First-principles data

r2SCAN run on monoclinic barium cobalt sulfide BaCoS2 in P21/m finished: largest local moment = 2.22 μB, μ_0M_s = 0.00 T, E(lowest non-FM order) − E(FM) = -132 meV per magnetic atom; vs expt.: BaCoS2 (P4/nmm): ordered moment 3 μB (for Co, roughly, by neutron diffraction, on a powder)
r2SCAN+U run on orthorhombic manganese titanium tin oxide Mn2Ti3SnO12 in Cmmm finished: largest local moment = 2.60 μB, μ_0M_s = 0.00 T, E(lowest non-FM order) − E(FM) = -5 meV per magnetic atom
r2SCAN run on Li2PtAl2 in P-3m1 finished: largest local moment = 0.12 μB, μ_0M_s = 0.00 T, abs((N_↑ − N_↓)/(N_↑ + N_↓)) at EF = 0.00 %
r2SCAN run on Li5CoN3 in Imm2 finished: largest local moment = 2.51 μB, μ_0M_s = 0.00 T, E(lowest non-FM order) − E(FM) = -265 meV per magnetic atom